1. monoclinic Li2Ga2O3Te in C2: DFT-PBEsol volume 17.1 Å³ per atom
2. anorpiment (arsenic(III) sulfide), at 0.5 GPa: rev-vdW-DF2 volume 23.6 Å³ per atom [measured: As2S3 (P-1) at ambient pressure: volume = 24.42 Å³/atom (diffraction)]
3. orthorhombic BeSiN2 in Pna21, -2.4% uniaxial strain along [010]: DFT-PBEsol volume 8.2 Å³ per atom [measured: unstrained BeSiN2 (Pna21): volume = 8.36 Å³/atom (diffraction)]
4. rhombohedral YAl3O6 in R-3: DFT-PBEsol volume 10.5 Å³ per atom
5. rhombohedral AgCu2Sb4 in R-3m: HISS volume 22.3 Å³ per atom
6. tetragonal BaVNiAs2 in I-4m2, spins parallel: DFT (LDA) volume 19.7 Å³ per atom
7. orthorhombic IrIn2 in Fddd: DFT (r2SCAN) volume 20.0 Å³ per atom
8. hexagonal LuAu2 in P6/mmm: DFT (r2SCAN) volume 20.5 Å³ per atom